Computed values

Q: What does r2SCAN0 give for trigonal Mg5ZnSe2Te4 (P3m1)?
A: The computed minimum direct band gap is 3.407 eV.

Task: estimate the DD-RSH-CAM+SOC result for tetragonal YNbO4 (I41/a) (uniaxial [001] strain of +1.5%).
Answer: computed minimum direct band gap 7.010 eV
Experimentally, unstrained YNbO4 (C2/c) has a band gap of 4.1 eV.

Q: What does SCAN+rVV10 give for orthorhombic CSe2 (Cmce) (P = 3 GPa)?
A: The computed minimum direct band gap is 1.629 eV.

Task: estimate the HSE06 result for tetragonal AgAlSe2 (P-4m2).
Answer: computed minimum direct band gap 1.810 eV
Experiment gives AgAlSe2 (chalcopyrite, I-42d) a band gap of 2.55 eV.

Q: What does PBEsol give for rhombohedral ordered ZnS0.4Se0.2Te0.4 (R3m) (+1.5% uniaxial deformation along [1-100], cell otherwise fixed)?
A: The computed minimum direct band gap is 0.278 eV.

Task: estimate the MS-B86bl result for HgZnSe2 (Cm) (at 1 GPa).
Answer: computed minimum direct band gap 0.193 eV

Q: What does optB86b-vdW give for tetragonal Li2InBS4 (I-4)?
A: The computed minimum direct band gap is 2.942 eV.

Task: estimate the HSE06 result for 4H-Ge.
Answer: computed minimum direct band gap 0.536 eV

Task: estimate the SCAN result for KRb3Sr4Bi4 (I4mm).
Answer: computed minimum direct band gap 1.003 eV

Q: What does LDA give for triclinic Na3InI2Cl4 (P-1) (+3% equibiaxial strain in (001), other strain components zero)?
A: The computed minimum direct band gap is 1.812 eV.

Q: What does DD-r2SCANH give for AuAlSe2O8 (C2/m)?
A: The computed minimum direct band gap is 5.128 eV.

Task: estimate the HSE06 result for tetragonal RbLiCdSe2 (I-4m2).
Answer: computed minimum direct band gap 2.460 eV

Task: estimate the evGW0@r2SCAN result for orthorhombic PbCd3Se2Te2 (Amm2).
Answer: computed minimum direct band gap 1.950 eV

Task: estimate the DD-r2SCANH result for Zn5SSe3Te (R3m).
Answer: computed minimum direct band gap 1.713 eV

Task: estimate the r2SCAN result for ilmenite-type ZnGeO3 (R-3) (on the lattice of ZnTiO3).
Answer: computed minimum direct band gap 2.957 eV

Task: estimate the HSE06 result for BeO2 (Pa-3) (-1% biaxial strain in the (001) plane).
Answer: computed minimum direct band gap 6.898 eV

Task: estimate the N12-SX result for orthorhombic RbO2Cl (Cmcm) ((001) plane strained biaxially by -1%).
Answer: computed minimum direct band gap 4.835 eV

Q: What does revPBE0 give for GaS (R-3m) (-3% uniaxial strain along [11-20])?
A: The computed minimum direct band gap is 3.651 eV.
Measurements on GaS (3-layer polytype, R-3m) find a band gap of 2.55 eV (film, room-temperature photoluminescence).

Q: What does HSE06+D3 give for orthorhombic CuCOBr (Pmn21)?
A: The computed minimum direct band gap is 4.021 eV.

Task: estimate the HSE06 result for AgPbTeF (P4/nmm) (at 1.5 GPa).
Answer: computed minimum direct band gap 2.135 eV

Task: estimate the HSE06 result for orthorhombic ordered In0.5Al0.5P0.5Sb0.5 (Pmm2) ((001) plane strained biaxially by -3%).
Answer: computed minimum direct band gap 0.832 eV

Q: What does HSE06 give for YSH (P63/mmc) (+2% biaxial strain in the (11-20) plane, other dimensions held)?
A: The computed minimum direct band gap is 2.902 eV, the strain energy per atom is 8.420 meV/atom and the mean biaxial stress (tension positive) is 4.282 GPa.

Q: What does GW (G0W0 from HSE06) give for 6H-SiC ((0001) plane strained biaxially by +0.8%)?
A: The computed minimum direct band gap is 4.423 eV.
In the lab, unstrained SiC (3C, F-43m) shows a smallest direct gap of 6.0 eV (298 K).

Task: estimate the HSE06 result for Al5As3O3 (Pmm2).
Answer: computed minimum direct band gap 0.618 eV, harmonic mean of the directional hole effective masses 0.292 m₀, VRH shear modulus G 36.07 GPa, Young's modulus (Voigt–Reuss–Hill average) 94.26 GPa, VRH Poisson's ratio 0.307 and longitudinal wave speed cL in a polycrystal 6.348 km/s

Q: What does r2SCAN0 give for tetragonal ordered ZnS0.5Se0.5 (P-4m2)?
A: The computed minimum direct band gap is 3.646 eV.

Task: estimate the HSE06 result for orthorhombic LuSBr (Pmmn) (lattice parameters set to TbSBr values).
Answer: computed minimum direct band gap 4.015 eV

Q: What does PBEsol give for cubic MgGeF6 (Fm-3m) (lattice parameters set to MgTiF6 values)?
A: The computed minimum direct band gap is 5.265 eV.

Q: What does HSE06 give for monoclinic CaSe2 (C2/c) (lattice parameters set to SrSe2 values)?
A: The computed minimum direct band gap is 1.466 eV.

Task: estimate the HSE06 result for Mg3ZnO4 (C2/m) (-0.75% biaxial strain in the (100) plane).
Answer: computed minimum direct band gap 5.699 eV

Task: estimate the GLLB-SC result for rhombohedral BaSrNCl (R3m).
Answer: computed minimum direct band gap 3.663 eV

Q: What does B3LYP give for rhombohedral ordered Cs0.5Li0.5H (R3m)?
A: The computed minimum direct band gap is 4.019 eV.

Task: estimate the HSEsol result for trigonal ordered CuGa0.5Al0.5O2 (P-3m1) (P = 8 GPa).
Answer: computed minimum direct band gap 3.775 eV